At the rVV10 level, triclinic C4H8N10O8 [P-1] ((001) biaxial strain, ε = +3%) shows an energy relative to the unstrained cell of 1.599 meV/atom and a mean in-plane stress, positive in tension of 0.838 GPa. At the rVV10 level, monoclinic C10H10Br4N2Pt [C2/m] shows a mean distance from the Br site to its 5 nearest neighbours of 2.772 Å. At the r²SCAN level, tetragonal Sb2InSn [P4/mmm] ((001) in-plane biaxial strain of -3%, no out-of-plane cell relaxation) (remark: doubtful: the k-mesh, or the interpolation on it, may be too coarse) shows a density of states within about 0.2 eV of the Fermi level of 0.439 states/eV per atom and a mean Fermi velocity of 9.766 10⁵ m/s. According to GGA-PBEsol, Ba4AgYO6 [Cmcm] (at 20 GPa) has a hole mass (harmonic mean over directions) of 0.570 m_e. At the LDA+U level, monoclinic Cu2SiSe3 [Cc] ((010) biaxial strain, ε = -2.4%) shows a hole mass (harmonic mean over directions) of 0.243 m_e. At the GW (G0W0 from HSE06) level, monoclinic Ba4Zn2PNAs2 [Pm] ((001) biaxial strain, ε = -0.5%) (remark: doubtful: the step to a band edge, which was taken from another method's bands, may not hold here) shows a calculated band gap of 1.26 eV. At the r²SCAN level, tetragonal ordered MnSe0.2Te0.8 [I-4m2] (remark: not the ground state) shows a net magnetic moment of 2.50 μB per atom. At the GGA-PBEsol level, tetragonal zinc orthotitanate ((001) biaxial strain, ε = -0.75%) shows a mean electron effective mass of 1.55 electron masses. According to HSE, monoclinic Na2LuScTe4 [P2/m] has a calculated band gap of 1.65 eV. According to mBEEF, monoclinic Pt10NiPd [P2/m] has a net magnetic moment of 0.13 μB per atom. According to r²SCAN, rhombohedral VFe4AlSi2 [R3m] (ε_[0001] = -0.8%, uniaxial) has a mean transverse strain of 0.203 %. At the SevenNet-l3i5 (machine-learned potential) level, cubic Y3TiO [Pm-3m] shows a lowest optical phonon at the zone centre (negative if imaginary) of 105.5 cm⁻¹. At the PBEsol+SOC level, tetragonal NpNi2Ge2 [P4/mmm] (ε_[001] = +1.5%, uniaxial) (remark: doubtful: the result may owe much to the strain of another method's geometry) shows a density of states within about 0.4 eV of the Fermi level of 1.582 states/eV per atom. At the SevenNet-0 (machine-learned potential) level, cubic YGaH6 [Fm-3m] shows a longitudinal speed of sound in a polycrystal of 4.523 km/s, a transverse speed of sound in a polycrystal of 2.599 km/s and an elastic Debye temperature of 358.2 K. According to HSE03, CaAg2S2 [P-3m1] has a mean electron effective mass of 0.20 electron masses. According to DFT-LDA, monoclinic PdGeSe4 [P2/m] has a calculated band gap of 0.00 eV. According to HSE, tetragonal MgAg2SnSe4 [I-42m] ((110) biaxial strain, ε = +1.5%) has a calculated smallest direct gap of 1.011 eV, an energy relative to the unstrained cell of 2.822 meV/atom and a mean in-plane stress, positive in tension of 1.105 GPa. At the GGA-PBEsol level, HfMn2Al5 [I4/mmm] shows a net magnetic moment of 0.00 μB per atom. According to SCAN, cubic Hg3PbTe4 [Pm-3m] (remark: doubtful: it includes the strain energy of another functional's geometry) has a formation energy of -0.07 eV per atom. According to r²SCAN, monoclinic Pb3Mg2S5 [C2/m] has a mean electron effective mass of 0.27 electron masses. At the r2SCAN+SOC level, FeRhCu2 [P4/mmm] shows a calculated band gap of 0.00 eV. At the MACE-MPA-0 (machine-learned potential) level, SrSnS3 [Pm-3m] shows a bulk modulus of 60 GPa. At the r²SCAN level, tetragonal YSc4N5 [I4/m] shows an elastic constant C33 of 386.9 GPa, an elastic constant C44 of 161.2 GPa, a Poisson's ratio (Hill average) of 0.193, a longitudinal speed of sound in a polycrystal of 9.342 km/s, a transverse speed of sound in a polycrystal of 5.761 km/s and an elastic Debye temperature of 823.3 K. At the mBJ level, tetragonal Sr5Ge3O8 [I4mm] shows an onset of strong absorption (10 per μm) of 2.922 eV, a reflectance at 589 nm of 16.31 %, a refractive index at 589 nm of 2.355, an extinction coefficient at 589 nm of 0.000, a refractive index at 193 nm of 1.897 and an extinction coefficient at 193 nm of 0.835. At the r²SCAN level, monoclinic ordered Ga0.5Al0.5P [Cm] (remark: doubtful) shows a mean electron effective mass of 0.32 electron masses. Experimentally, TaPtSi (Pnma) has a Debye temperature of 318 K (polycrystal, calorimetric, low-temperature specific heat). At the r²SCAN level, orthorhombic TaPtSi [Cmcm] shows a transverse speed of sound in a polycrystal of 2.500 km/s and an elastic Debye temperature of 336.7 K. At the TASK level, orthorhombic RbLi2BrCl2 [Immm] (ε_[010] = -0.8%, uniaxial) shows a mean electron effective mass of 0.47 electron masses. At the LMBJ level, orthorhombic InAlS2Se [Cmc21] ((010) biaxial strain, ε = -1.5%) shows a calculated smallest direct gap of 2.883 eV. According to GGA-PBEsol, orthorhombic LaYNi4Si4 [Cmmm] has a volume of 15.2 Å³ per atom. At the r2SCAN+D3(BJ) level, 1T-HfSe2 [P-3m1] shows a shear modulus (Hill average) of 24.96 GPa, a Young's modulus (Hill average) of 60.59 GPa, an elastic constant C11 of 128.0 GPa, an elastic constant C12 of 25.04 GPa and an elastic constant C13 of 8.24 GPa. At the DFT-LDA level, Fe2GaC [P63/mmc] (remark: not the ground state) shows a net magnetic moment of 0.41 μB per atom. According to r²SCAN, cubic Co4CuSe8 [F-43m] ((111) biaxial strain, ε = +0.5%) has a density of states within about 0.4 eV of the Fermi level of 0.510 states/eV per atom, an energy relative to the unstrained cell of 0.225 meV/atom and a mean in-plane stress, positive in tension of 0.481 GPa.